DFT results

CuThNSe [P4/nmm, No. 129] by r2SCAN+rVV10 → density ρ 9.06 g/cm³, decomposition energy ΔE_d (compound minus competing phases) -21 meV per atom, atomization energy per atom 5.97 eV/atom
NdPt2Si2 (neodymium platinum silicide) [P4/nmm, No. 129] by r2SCAN → density ρ 11.03 g/cm³, decomposition energy ΔE_d (compound minus competing phases) -89 meV per atom, density of states at the Fermi level 0.46 per eV per atom
Hf9Pb2C8 (hafnium lead carbide) [R-3m, No. 166] by r2SCAN+rVV10 → density ρ 12.61 g/cm³, decomposition energy ΔE_d (compound minus competing phases) 36 meV per atom, atomization energy per atom 7.70 eV/atom, density of states at the Fermi level 0.39 per eV per atom
Bi2Pd2Pt7Te6 (bismuth palladium platinum telluride) [R3m, No. 160] by r2SCAN+rVV10 → density ρ 12.03 g/cm³, decomposition energy ΔE_d (compound minus competing phases) 27 meV per atom, atomization energy per atom 4.54 eV/atom, density of states at the Fermi level 0.37 per eV per atom
NbP2 (niobium phosphide) [C2/m, No. 12] by r2SCAN → density ρ 5.33 g/cm³, decomposition energy ΔE_d (compound minus competing phases) -26 meV per atom, density of states at the Fermi level 0.04 per eV per atom; vs expt.: density 5.392 g/cm³ (X-ray)
HfNF [Pmmn, No. 59] by r2SCAN+D4 → density ρ 8.96 g/cm³
Dy-Y-Pd-Pb compound Dy3Y2Pd2Pb [I-42m, No. 121] by r2SCAN → density ρ 8.69 g/cm³, decomposition energy ΔE_d (compound minus competing phases) 31 meV per atom, density of states at the Fermi level 0.87 per eV per atom
Lu2Rh3Ge5 (lutetium rhodium germanide) [C2/c, No. 15], non-spin-polarized by r2SCAN → density ρ 9.80 g/cm³, atomization energy per atom 5.18 eV/atom, density of states at the Fermi level 0.44 per eV per atom
Ni-In compound NiIn2 [I4/mcm, No. 140] by r2SCAN → density ρ 8.62 g/cm³, decomposition energy ΔE_d (compound minus competing phases) 55 meV per atom, atomization energy per atom 3.29 eV/atom, density of states at the Fermi level 0.45 per eV per atom
Ca2MnIrSi2 (calcium manganese iridium silicide) [P4/nmm, No. 129] by r2SCAN → density ρ 5.28 g/cm³, decomposition energy ΔE_d (compound minus competing phases) 22 meV per atom, atomization energy per atom 4.67 eV/atom, density of states at the Fermi level 0.29 per eV per atom
Lu-Mg compound LuMg2 [P4/nmm, No. 129] by r2SCAN → density ρ 5.00 g/cm³, decomposition energy ΔE_d (compound minus competing phases) 22 meV per atom, atomization energy per atom 2.61 eV/atom, density of states at the Fermi level 0.46 per eV per atom
BiICl2 [P-1, No. 2] by vdW-DF3-opt2 → density ρ 4.79 g/cm³
Pt-In compound PtIn [Pnma, No. 62] by r2SCAN → density ρ 13.82 g/cm³, atomization energy per atom 4.59 eV/atom, density of states at the Fermi level 0.412 per eV per atom
Ni2Ta9S6 (nickel tantalum sulfide) [P-62m, No. 189] by r2SCAN → density ρ 10.66 g/cm³, decomposition energy ΔE_d (compound minus competing phases) -23 meV per atom, atomization energy per atom 6.65 eV/atom, density of states at the Fermi level 0.33 per eV per atom
hexagonal Y2O3 [P-3m1, No. 164] by r2SCAN → density ρ 5.54 g/cm³, decomposition energy ΔE_d (compound minus competing phases) 55 meV per atom, atomization energy per atom 7.17 eV/atom; vs expt.: Y2O3 (Ia-3): cohesive energy 7.21 eV per atom (with the zero-point motion left in, extrapolated to 0 K, from enthalpies of formation and atomisation); Y2O3 (bcc, Ia-3): density 5.03 g/cm³
KCdP (potassium cadmium phosphide) [P4/nmm, No. 129] by r2SCAN → density ρ 3.91 g/cm³, decomposition energy ΔE_d (compound minus competing phases) -92 meV per atom, atomization energy per atom 2.25 eV/atom
Cs3ScBr6 (cesium scandium bromide) [C2/c, No. 15] by r2SCAN+rVV10 → density ρ 4.07 g/cm³, decomposition energy ΔE_d (compound minus competing phases) 0 meV per atom, atomization energy per atom 3.60 eV/atom
PrNiH2 (praseodymium nickel hydride) [Cmcm, No. 63] by r2SCAN → density ρ 6.47 g/cm³, density of states at the Fermi level 0.276 per eV per atom
Li-Ir compound LiIr3 [Imm2, No. 44] by PBE → density ρ 17.46 g/cm³, decomposition energy ΔE_d (compound minus competing phases) -56 meV per atom, atomization energy per atom 6.08 eV/atom, density of states at the Fermi level 0.75 per eV per atom
TlAl3P2S2 [P3m1, No. 156] by rev-vdW-DF2 → density ρ 3.70 g/cm³, decomposition energy ΔE_d (compound minus competing phases) 121 meV per atom
ScSiTe [Cmcm, No. 63] by PBE → density ρ 4.28 g/cm³, decomposition energy ΔE_d (compound minus competing phases) 159 meV per atom, atomization energy per atom 4.41 eV/atom, density of states at the Fermi level 0.45 per eV per atom
Sr-Sc-Au compound SrSc4Au4 [P4/nmm, No. 129] by r2SCAN → density ρ 8.68 g/cm³, atomization energy per atom 4.27 eV/atom, density of states at the Fermi level 0.78 per eV per atom
Au3InBi [Cc] by r2SCAN+rVV10 → density ρ 13.62 g/cm³, decomposition energy ΔE_d (compound minus competing phases) 64 meV per atom, atomization energy per atom 3.38 eV/atom, density of states at the Fermi level 0.30 per eV per atom
La-Ni-Be compound La4NiBe [Amm2, No. 38] by r2SCAN → density ρ 5.95 g/cm³, atomization energy per atom 4.07 eV/atom, density of states at the Fermi level 0.92 per eV per atom